Simulation summary

PET-OMat-S (machine-learned potential) run on CaMg2Bi2 (P-3m1) finished: volume = 30.9 Å³ per atom [measured: volume = 29.57 Å³/atom (173 K, diffraction)]